{"formula": "CdTi4P4S", "sg": "I4/mmm", "xc": "PBEsol", "elastic modulus C33 [GPa]": 290.2, "elastic modulus C44 [GPa]": 6.52}
{"formula": "Ga2AlAs3", "sg": "P3m1", "xc": "LDA", "elastic modulus C33 [GPa]": 151.0, "elastic modulus C44 [GPa]": 38.76}
{"formula": "Bi2Te3", "sg": "R-3m", "experiment": "C33 47.7 GPa (280 K, ultrasound), C44 27.4 GPa (at room temperature, on a single crystal)", "xc": "PBE+D3(BJ)", "elastic modulus C33 [GPa]": 50.47, "elastic modulus C44 [GPa]": 35.27, "Hill-averaged Poisson ratio": 0.246}
{"formula": "KLaZr2O6", "sg": "P4/mmm", "xc": "PBEsol+U", "elastic modulus C33 [GPa]": 346.8, "elastic modulus C44 [GPa]": 68.28, "Hill-averaged Poisson ratio": 0.279, "longitudinal wave velocity of the polycrystalline aggregate [km/s]": 7.190, "isotropic aggregate VS [km/s]": 3.979, "ΘD (elastic) [K]": 548.9}
{"formula": "Y3InN4", "sg": "R-3m", "xc": "PBEsol", "elastic modulus C33 [GPa]": 318.2, "elastic modulus C44 [GPa]": 89.28, "Hill-averaged Poisson ratio": 0.253, "longitudinal wave velocity of the polycrystalline aggregate [km/s]": 6.845, "isotropic aggregate VS [km/s]": 3.938, "ΘD (elastic) [K]": 542.5}
{"formula": "beta-H2CdO2", "xc": "r2SCAN+D4", "elastic modulus C33 [GPa]": 63.30, "elastic modulus C44 [GPa]": 21.01}
{"formula": "AgInS2", "sg": "I-42d", "case": "in the unit cell of AgInSe2", "experiment": "unstrained AgInS2 (chalcopyrite, I-42d): Debye temperature 201 K", "xc": "PBE", "elastic modulus C33 [GPa]": 41.11, "elastic modulus C44 [GPa]": 22.81, "Hill-averaged Poisson ratio": 0.227, "longitudinal wave velocity of the polycrystalline aggregate [km/s]": 3.307, "isotropic aggregate VS [km/s]": 1.965, "ΘD (elastic) [K]": 210.9}
{"formula": "Cd2SnGeO6", "sg": "R3", "case": "in the unit cell of Zn2SnGeO6", "xc": "PBEsol", "elastic modulus C33 [GPa]": 285.8, "elastic modulus C44 [GPa]": 86.37}
{"formula": "HgP2", "sg": "P4_32_12", "xc": "PBEsol", "elastic modulus C33 [GPa]": 114.0, "elastic modulus C44 [GPa]": 36.22, "Hill-averaged Poisson ratio": 0.288, "longitudinal wave velocity of the polycrystalline aggregate [km/s]": 4.130, "isotropic aggregate VS [km/s]": 2.252, "ΘD (elastic) [K]": 264.4}
{"formula": "MoSSe", "sg": "P-3m1", "xc": "r2SCAN+rVV10", "elastic modulus C33 [GPa]": 38.83, "elastic modulus C44 [GPa]": 8.61, "Hill-averaged Poisson ratio": 0.258}
{"formula": "Cu2InAlO4", "sg": "P-3m1", "xc": "r²SCAN", "elastic modulus C33 [GPa]": 465.7, "elastic modulus C44 [GPa]": 27.44, "Hill-averaged Poisson ratio": 0.351, "longitudinal wave velocity of the polycrystalline aggregate [km/s]": 6.216, "isotropic aggregate VS [km/s]": 2.980, "ΘD (elastic) [K]": 438.8}
{"formula": "Zn4S3Se", "sg": "P3m1", "xc": "PBEsol", "elastic modulus C33 [GPa]": 140.1, "elastic modulus C44 [GPa]": 27.47}
{"formula": "InGaTe2", "sg": "P-6m2", "xc": "vdW-DF-cx", "elastic modulus C33 [GPa]": 41.66, "elastic modulus C44 [GPa]": 11.99, "Hill-averaged Poisson ratio": 0.265}
{"formula": "PtSe2", "sg": "P-3m1", "case": "in the unit cell of PtS2", "experiment": "PtSe2 (layered, P-3m1): C33 31.8 GPa (film, low-frequency Raman and coherent phonon spectroscopy)", "xc": "PBE+D3(BJ)", "elastic modulus C33 [GPa]": 153.7, "elastic modulus C44 [GPa]": 98.99, "Hill-averaged Poisson ratio": 0.314}
{"formula": "Sr2HfNbO6", "sg": "P4/mmm", "xc": "r²SCAN", "elastic modulus C33 [GPa]": 357.0, "elastic modulus C44 [GPa]": 72.16}
{"formula": "hcp Rh", "sg": "P63/mmc", "experiment": "Rh (Fm-3m): Poisson's ratio 0.27, longitudinal speed of sound 6190 m/s, transverse speed of sound 3470 m/s, Debye temperature 480 K (low-temperature value)", "xc": "r²SCAN", "elastic modulus C33 [GPa]": 477.5, "elastic modulus C44 [GPa]": 76.92, "Hill-averaged Poisson ratio": 0.327, "longitudinal wave velocity of the polycrystalline aggregate [km/s]": 5.892, "isotropic aggregate VS [km/s]": 2.989, "ΘD (elastic) [K]": 415.6}